First-principles data

crystal	space group	system	theory	remark	ω_max(Γ) [1/cm]	experimental value
Li3ClI2	Imm2	+1.5% (001) biaxial strain	r2SCAN	without LO-TO splitting	349	-
Ga2AlIn2As5	R3m	-	PET-OMat-S (machine-learned potential)	without LO-TO splitting	348	-
TaTi2W3	Amm2	-	PBEsol	without LO-TO splitting	267	-
ordered Sn0.2Ge0.8	R3m	P = 1.5 GPa	CHGNet 0.3.0 (machine-learned potential)	doubtful: it relaxed to a cell whose proportions differ from the given one's by over 8%; without LO-TO splitting	198	-
CuZnHgBS4	I-4	-	LDA	without LO-TO splitting	677	-
SrPdSb	P63/mmc	-	PET-OMAD-S (machine-learned potential)	without LO-TO splitting	204	-
Ba2SrAs2	P-3m1	-	PET-MAD-S 1.6 (machine-learned potential)	without LO-TO splitting	151	-
BiNbO4	C2/c	-2% (001) biaxial strain	PBEsol	without LO-TO splitting	739	unstrained BiNbO4 (Pnna): highest zone-centre phonon = 894 cm⁻¹ (powder, Raman scattering at room temperature)